Computed values

At the EAM (force field) level, W₄Mo₃ (C2/m) shows a compression modulus of 292 GPa.

According to PET-MAD-S 1.6 (machine-learned potential), ordered LaSb₀.₂₅As₀.₇₅ (Pm3̄m) has a compression modulus of 57 GPa.

According to rev-vdW-DF2, h-BN (P63/mmc) (started as P63/mmc) has a compression modulus of 138 GPa. As measured, it has a bulk modulus of 36.5 GPa (hexagonal (graphite-like), 300 K).

According to EAM (force field), PtCuAl₃ (P3m1) (remark: doubtful: it relaxed to a cell whose proportions differ from the given one's by over 8%) has a compression modulus of 87 GPa.

According to PET-OMat-S (machine-learned potential), Y₂InN₃ (P3̄m1) (10 GPa) has a compression modulus of 192 GPa.

At the GGA-PBEsol level, ordered GaAs₀.₂₅Sb₀.₇₅ (P4̄3m) shows a compression modulus of 55 GPa.

According to GGA-PBEsol, Ca₆AuSiN₂ (Fm3̄m) has a compression modulus of 61 GPa.

According to EAM (force field), B2 NiAl has a compression modulus of 100 GPa. In the lab, it shows a bulk modulus of 158 GPa.

At the SevenNet-l3i5 (machine-learned potential) level, Fe₃NiB₄ (Imm2) shows a compression modulus of 152 GPa.

According to DFT-LDA, Cd₃SeTe₂ (Imm2) has a compression modulus of 48 GPa.

At the MACE-MPA-0 (machine-learned potential) level, Ru₂PtPdSi₄ (Pm) shows a compression modulus of 177 GPa.

According to PET-OMat-S (machine-learned potential), Ni₂AlFe (P4/mmm) has a compression modulus of 164 GPa.

At the MACE-MPA-0 (machine-learned potential) level, D022 HfAl₃ shows a compression modulus of 118 GPa.

At the GGA-PBEsol level, MgNi₄S₆ (R3̄) shows a compression modulus of 123 GPa.

According to PET-OMat-S (machine-learned potential), Sm₂AuAgSb₄ (P4̄m2) (remark: not the ground state) has a compression modulus of 66 GPa.

According to MACE-MPA-0 (machine-learned potential), K₂Sb₂TiS₆ (P3̄) has a compression modulus of 31 GPa.

According to PET-OMat-S (machine-learned potential), V2SeS (P-6m2) has a compression modulus of 105 GPa.

At the GGA-PBEsol level, NaSb₂ (Fd3̄m) shows a compression modulus of 42 GPa.

At the PET-MAD-S 1.6 (machine-learned potential) level, wurtzite ZnSe (P63mc) shows a compression modulus of 60 GPa. In experiments on ZnSe (F-43m), the bulk modulus is 64 GPa.

According to GGA-PBEsol, HfGeO₄ (Cmmm) has a compression modulus of 233 GPa. Measurements on HfGeO4 (I41/a) find a bulk modulus of 242 GPa.

At the GGA-PBEsol level, L12 Ni₃Si shows a compression modulus of 241 GPa.

According to MACE-MPA-0 (machine-learned potential), K₂CoNiF₆ (P4/mmm) has a compression modulus of 61 GPa.

At the RPBE level, TiN (Fm3̄m) (keeping the InN lattice) shows a compression modulus of 42 GPa. In the lab, unstrained TiN (cubic, Fm-3m) shows a bulk modulus of 325 GPa.

At the GGA-PBE level, ZrNiGe (F4̄3m) (keeping the TiNiGe lattice) shows a compression modulus of 225 GPa.